DFT results

Compound	Symmetry	Theory	Remark	ΔHf [eV per atom]	experiment
ReSTe	P6₃mc, no. 186	r2SCAN	doubtful: it includes the strain energy of another functional's geometry	-0.05	-
Fe3Co2Ni	P4/mmm	r2SCAN	doubtful: it includes the strain energy of another functional's geometry	-0.14	-
PbHgSSe	R3m	PBE	doubtful: it includes the strain energy of another functional's geometry	-0.24	-
HfSi2N4	P21/m	PET-OMAD-S (machine-learned potential)	-	-1.28	-
Mg₂HfZrO₆	I4/m, no. 87	PBE	-	-2.83	-
Co₃Pt₃Fe₂	R3m, no. 160	r2SCAN	doubtful: it includes the strain energy of another functional's geometry	-0.05	-
TaNbCN	P3m1, no. 156	PET-OMat-S (machine-learned potential)	-	-0.57	-
PbAlS2F	P4/mmm	PET-MAD-S 1.6 (machine-learned potential)	-	-1.60	-
MgYAuPb	F4̄3m, no. 216	PBE	-	-0.52	-
CrMn₃O₈	C2/m, no. 12	PBE	-	-1.75	-
B5P3Sb2	R3m	PET-OMat-S (machine-learned potential)	-	0.06	-
W₂MoNbS₈	P6̄m2, no. 187	LDA	doubtful: it includes the strain energy of another functional's geometry	-1.15	-
cubic spinel CuCr₂O₄	-	PBEsol	-	-1.67	CuCr2O4 (tetragonal, I41/amd): formation enthalpy = -1.9149 eV/atom (298 K)
H₃Cu₂O₃Cl	R3̄m, no. 166	LDA	doubtful: it includes the strain energy of another functional's geometry	-0.98	Cu4Cl2(OH)6 (atacamite, Pnma): formation enthalpy = -396.2 kcal/mol
Ta3NbC4	Cmmm	PBEsol	-	-0.67	-
γ-InSe	-	r2SCAN	doubtful: it includes the strain energy of another functional's geometry	-0.67	formation enthalpy = -118 kJ/mol (at 298 K)
HfSnSiGeO8	Imm2	PBE	doubtful: it includes the strain energy of another functional's geometry	-2.13	-
Cd₂HgZnSe₄	Cm, no. 8	PBEsol	doubtful: it includes the strain energy of another functional's geometry	-0.47	-
MgAl₂HfO₆	P4/mmm, no. 123	MACE-MPA-0 (machine-learned potential)	-	-2.79	-
HfSnS₄	P2/m, no. 10	LDA	doubtful: it includes the strain energy of another functional's geometry	-1.04	-
Ni₃Ag	Fm3̄m, no. 225	PBE	-	0.28	-
Li₃Ga	Fm3̄m, no. 225	PBE	-	-0.21	-
monoclinic WP₂	-	rVV10	doubtful: it includes the strain energy of another functional's geometry	-0.25	-
Mg₄PbP₂Bi₂	P4/mmm, no. 123	PBE	doubtful: it includes the strain energy of another functional's geometry	-0.18	-
ordered Zr₂Al₀.₅In₀.₅	P6̄m2, no. 187	PBEsol	-	-0.33	-
Y₂HfSiO₇	Cm, no. 8	PBEsol	-	-3.45	-
Al₄O₄TeSe	Cmmm, no. 65	PBEsol	-	-1.84	-
Pb₂CuWS₆	I4/m, no. 87	PBEsol	-	-0.32	-
La₅YO₉	P3m1, no. 156	MACE-MPA-0+D3(BJ) (machine-learned potential)	-	-3.68	-
Nb₄Pt₃P₈	P4̄m2, no. 115	r2SCAN	doubtful: it includes the strain energy of another functional's geometry	-0.48	-
CsAg₂Cl₃	Cmcm, no. 63	r2SCAN	-	-1.16	-
ErCo₂Ni₃In	Pnma, no. 62	PBE	-	-0.26	-